Computed values

Calculations on GaF3 [R-3c] with r²SCAN-L yield a cell parameter a of 4.967 angstrom and a cell length c of 13.158 angstrom. In the lab, it shows a = 5, c = 12.97 Å (VF3 type). With DFT (PBEsol), we obtain for rhombohedral B4C a cell parameter a of 5.617 angstrom and a cell length c of 12.060 angstrom. In the lab, B4C (R-3m) shows a = 5.6, c = 12.1 Å. Calculations on sulvanite Cu3VS4 [P-43m, No. 215] with optB86b-vdW yield a cell parameter a of 5.359 angstrom. In the lab, Cu3VS4 (P-43m) shows a = 5.391 Å (X-ray diffraction). Calculations on Rb3Nb2AsSe11 [Cc] with DFT (PBE) yield a cell parameter a of 15.392 angstrom, a b of 13.943 angstrom, a cell length c of 10.207 angstrom and a β of 97.82 deg. Calculations on Ru3Sn7 intermetallic [Im-3m, No. 229] with SCAN yield a cell parameter a of 9.352 angstrom. When Ru3Sn7 (Im-3m) is measured, a = 9.351 Å (Ir3Sn7 type (D8f)). Calculations on yttrium boride (YB6) [Pm-3m, No. 221] with HSEsol yield a cell parameter a of 4.066 angstrom. As measured, YB6 (Pm-3m) has a = 4.1 Å (single crystal, X-ray diffraction). With rVV10, we obtain for erbium bismuth tungsten oxide (ErBiW2O9) [Pnma, No. 62] a cell parameter a of 32.302 angstrom, a b of 5.705 angstrom and a cell length c of 3.963 angstrom. In experiments on it, a = 32.112, b = 5.64, c = 3.958 Å (293 K, diffraction, on the paper's own axes). Calculations on cesium vanadium oxide (CsVO3) [Pbcm, No. 57] with PBE0 (remark: it relaxed far from the starting structure) yield a cell parameter a of 5.866 angstrom, a b of 13.211 angstrom and a cell length c of 5.691 angstrom. Experiment gives it a = 5.393, b = 12.249, c = 5.786 Å (diffraction, on the paper's own axes). With DFT (r2SCAN), we obtain for stannite Cu2CdSnSe4 a cell parameter a of 5.854 angstrom and a cell length c of 11.480 angstrom. In the lab, it shows a = 5.826 Å (tetragonal). With DFT (r2SCAN), we obtain for chalcopyrite CuInSe2 a cell parameter a of 5.807 angstrom and a cell length c of 11.667 angstrom. As measured, it has a = 5.785, c = 11.56 Å (chalcopyrite, 298 K). With LAK, we obtain for defect chalcopyrite ZnGa2S4 a cell parameter a of 5.380 angstrom and a cell length c of 10.518 angstrom. In experiments on ZnGa2S4 (I-4), a = 5.274, c = 10.44 Å (defect chalcopyrite, 298 K, structure assignment uncertain). With DFT (r2SCAN), we obtain for hexagonal PtPb a cell parameter a of 4.320 angstrom and a cell length c of 5.522 angstrom. When PtPb (P63/mmc) is measured, a = 4.26, c = 5.47 Å (B8_1). Calculations on Sc5Ga3 intermetallic [P63/mcm, No. 193] with BLYP yield a cell parameter a of 8.169 angstrom and a cell length c of 6.112 angstrom. Experiment gives it a = 8.067, c = 6.036 Å (Si3Mn5 type). With DFT-LDA, we obtain for alpha-CsCl [Pm-3m, No. 221] a cell parameter a of 3.970 angstrom. When it is measured, a = 4.112 Å (B2 (CsCl type)). With B3LYP, we obtain for CoGa3 [P42/mnm] a cell parameter a of 6.278 angstrom and a cell length c of 6.532 angstrom. Experiment gives it a = 6.26, c = 6.48 Å (CoGa3 type, tP16). With BLYP, we obtain for strontium cadmium antimonide (SrCd2Sb2) [P-3m1, No. 164] a cell parameter a of 4.893 angstrom and a cell length c of 8.099 angstrom. When it is measured, a = 4.709, c = 7.822 Å (diffraction). Calculations on dolerophanite (Cu2O(SO4)) with r²SCAN+U yield a cell parameter a of 9.376 angstrom, a b of 6.298 angstrom, a cell length c of 7.644 angstrom and a β of 122.25 deg. In the lab, it shows a = 9.37, b = 6.319, c = 7.639 Å (on the paper's own axes). Calculations on cadmium antimonide (CdSb) [Pbca, No. 61] with DFT (PBE) yield a cell parameter a of 6.594 angstrom, a b of 8.415 angstrom and a cell length c of 8.725 angstrom. Experiment gives CdSb (Pbca) a = 6.47 Å (300 K, on the paper's own axes). With DFT-LDA, we obtain for gadolinium rhodium silicide (GdRh2Si2) [I4/mmm, No. 139] a cell parameter a of 3.992 angstrom and a cell length c of 9.897 angstrom. Experimentally, it has a = 4.042, c = 9.986 Å (ThCr2Si2-type tetragonal, powder X-ray diffraction). Calculations on lawsonite (CaAl2Si2O7(OH)2·H2O) [Cmcm, No. 63] with vdW-DF2 yield a cell parameter a of 5.950 angstrom, a b of 8.992 angstrom and a cell length c of 13.384 angstrom. In the lab, it shows a = 5.852, b = 8.797, c = 13.126 Å (296 K, diffraction, on the paper's own axes). With r²SCAN0, we obtain for YGa [Cmcm] a cell parameter a of 4.333 angstrom, a b of 10.836 angstrom and a cell length c of 4.082 angstrom. When it is measured, a = 4.302, b = 10.86, c = 4.073 Å (diffraction, on the paper's own axes). With r²SCAN+rVV10, we obtain for ThCr2Si2-type BaPd2As2 [I4/mmm, No. 139] a cell parameter a of 4.486 angstrom and a cell length c of 10.396 angstrom. As measured, it has a = 4.486, c = 10.315 Å (high-temperature form, ThCr2Si2 type). With r²SCAN+D4, we obtain for L12 CrPt3 a cell parameter a of 3.889 angstrom. As measured, it has a = 3.874 Å (quoted Cr-Cr distance along the cube edge). Calculations on rhombohedral SbI3 with B3LYP (remark: it relaxed far from the starting structure) yield a cell parameter a of 8.518 angstrom and a cell length c of 32.812 angstrom. Experimentally, it has a = 7.48, c = 20.9 Å (diffraction).